{"formula": "GaAlPAs", "sg": "No. 25", "case": "-0.5% biaxial strain in the (001) plane", "xc": "LDA", "volume [Å³/atom]": 21.2}
{"formula": "SiGe", "sg": "No. 51", "xc": "GFN1-xTB (tight binding)", "remark": "without LO-TO splitting", "highest zone-center phonon frequency [cm-1]": 433, "experimental value": "Si0.5Ge0.5 (diamond-type random alloy, Fd-3m): highest zone-centre phonon 490 cm⁻¹ (film, 300 K, Raman scattering)"}
{"formula": "ScRh₆AsP₃", "sg": "No. 174", "xc": "SCAN", "remark": "doubtful: it includes the strain energy of another functional's geometry", "formation energy [eV/atom]": -0.90}
{"formula": "VAlO₃", "sg": "No. 148", "xc": "PBE+U", "lattice constant a [Å]": 4.963, "lattice constant c [Å]": 13.69}
{"formula": "Ga₆Al₂NP₇", "sg": "No. 6", "xc": "HSE06@PBE", "calculated band gap [eV]": 1.45}
{"formula": "EuRu₂GaAs", "sg": "No. 107", "case": "+1.5% biaxial strain in the (001) plane, other dimensions held", "xc": "PBE", "mean distance to the nearest neighbour [Å]": 2.627, "shortest distance from Ru to its first shell of neighbours [Å]": 2.434, "longest distance from Ru to its first shell of neighbours [Å]": 2.495}
{"formula": "CsAuF₂", "sg": "No. 166", "xc": "PBE0", "calculated smallest direct gap [eV]": 2.833}
{"formula": "cubic double perovskite ScPb₂TaO₆", "xc": "r²SCAN", "calculated band gap [eV]": 3.07}
{"formula": "Pt₂CuAl", "sg": "No. 123", "case": "-1.5% uniaxial strain along [110]", "xc": "PET-OMAD-S (machine-learned potential)", "energy relative to the unstrained cell [meV/atom]": 2.590, "uniaxial stress, positive in tension [GPa]": -4.116}
{"formula": "InAlP2", "sg": "R3m", "case": "+2.4% uniaxial strain along [11-20], other dimensions held", "xc": "r²SCAN", "mean distance to the nearest neighbour [Å]": 2.438, "shortest distance from Al to its first shell of neighbours [Å]": 2.366, "longest distance from Al to its first shell of neighbours [Å]": 2.466}
{"formula": "Ga3Al2As4Sb", "sg": "R3m", "case": "+0.8% biaxial strain in the (0001) plane", "xc": "GFN1-xTB (tight binding)", "volume [Å³/atom]": 24.2}
{"formula": "Nb₂O₅ (niobium pentoxide)", "sg": "No. 12", "xc": "r2SCAN+SOC", "volume [Å³/atom]": 17.4, "experimental value": "Nb2O5 (C2/c): volume 11.91 Å³/atom (diffraction)"}